| crystal | symmetry | system | functional | remark | volume [Å³ per atom] | lab value |
|---|---|---|---|---|---|---|
| Föppl-structure LiO | - | (10-10) plane strained biaxially by -3% | r²SCAN | - | 8 | unstrained LiO (P63/mmc): volume = 8.47 Å³/atom (diffraction) |
| Fe2Mn | Cmcm | - | LDA | - | 10 | - |
| infinite-layer SrCuO2 | P4/mmm | under an applied pressure of 8 GPa | optB88-vdW | - | 13 | - |
| NbRuFeIn | F-43m | -1.5% biaxial strain in the (001) plane | GGA-PBEsol | - | 15 | - |
| MgLa2CoCu | P4/mmm | - | MACE-MPA-0 (machine-learned potential) | - | 26 | - |
| PbAg2C2O6 | P-3 | - | rev-vdW-DF2 | - | 15 | - |
| ordered Ge0.375Sn0.625 | Fmm2 | - | PET-MAD-S 1.6 (machine-learned potential) | - | 31 | - |
| chalcopyrite CdGeP2 | I-42d | (001) plane strained biaxially by +1.5% | HSE06 | - | 23 | unstrained CdGeP2 (I-42d): volume = 22.15 Å³/atom (diffraction) |
| Cu6SbSn | P-6m2 | - | GGA-PBEsol | - | 14 | - |
| In2Ga3AlAs6 | C222 | - | r²SCAN | - | 25 | - |
| Cu3In2Sb | P4/mmm | - | PET-OMAD-S (machine-learned potential) | doubtful: it relaxed to a cell whose proportions differ from the given one's by over 8% | 17 | - |
| Ge4RuP4 | P1 | -2.25% uniaxial strain along [100] | HSE06 | - | 18 | - |
| Al4CO4 | Cmc21 | - | r²SCAN | - | 12 | volume = 12.46 Å³/atom (diffraction) |
| HfSnSe2Te2 | Pm | (001) plane strained biaxially by -3% | r2SCAN+D3(BJ) | - | 28 | - |
| AgGaS2 | P-4m2 | - | r²SCAN | - | 21 | AgGaS2 (I-42d): volume = 21.15 Å³/atom (diffraction) |
| SiGe3C | Imm2 | - | MACE-MPA-0 (machine-learned potential) | - | 17 | - |